In experiments on ZnGeN2 (Pna21), the volume is 11.40 Å³/atom (diffraction). Within DFT-PBE, orthorhombic zinc germanium nitride [Pna21, no. 33] is found to have a volume of 11.7 Å³ per atom. Within r2SCAN+D3(BJ), ordered InTe0.5Se0.5 [Cm, no. 8] is found to have a volume of 32.9 Å³ per atom. ordered W0.25Mo0.75S0.5Te1.5 [Pm, no. 6] was studied in rev-vdW-DF2, where its volume equals 23.6 Å³ per atom. Within DFT (r2SCAN), ordered In0.5Al0.5P0.5As0.5 [P3m1, no. 156] is found to have a volume of 24.2 Å³ per atom. SnGeSe2 [P21/m] was studied in rev-vdW-DF2, where its volume equals 25.6 Å³ per atom. Within DFT-PBEsol, YGaAlN3 [Cm, no. 8] is found to have a volume of 13.1 Å³ per atom. Experimentally, WN (P-6m2) has a volume of 10.23 Å³/atom (diffraction). delta-tungsten mononitride [P-6m2, no. 187] was studied in DFT (r2SCAN), where its volume equals 10.2 Å³ per atom. Sn3Si [Fmm2] was studied in MACE-MPA-0 (machine-learned potential), where its volume equals 33.1 Å³ per atom. Within DFT-PBEsol, Ta2Nb2V2C5N [Pm, no. 6] is found to have a volume of 10.9 Å³ per atom. ordered Sn0.5Ge0.5O2 [P-421m, no. 113] was studied in DFT-PBEsol, where its volume equals 10.8 Å³ per atom. IrWO5 [Amm2, no. 38] was studied in DFT-PBEsol, where its volume equals 13.1 Å³ per atom. Experimentally, InS (Pnnm) has a volume of 23.29 Å³/atom (diffraction). orthorhombic indium monosulfide [Pnnm, no. 58] was studied in PET-MAD-S 1.6+D3(BJ) (machine-learned potential), where its volume equals 23.9 Å³ per atom. Within DFT-PBEsol, Ca2SnPBr3 [P4/mmm, no. 123] is found to have a volume of 28.6 Å³ per atom. Within DFT-PBEsol, ordered Ga0.5Al0.5 [Cm, no. 8] is found to have a volume of 16.9 Å³ per atom. ordered In0.5Ga0.5P0.5As0.5 [Pmm2, no. 25] was studied in rev-vdW-DF2, where its volume equals 25.1 Å³ per atom. PbCd2Zn3Se6 [Cm, no. 8] was studied in DFT-PBE, where its volume equals 27.0 Å³ per atom.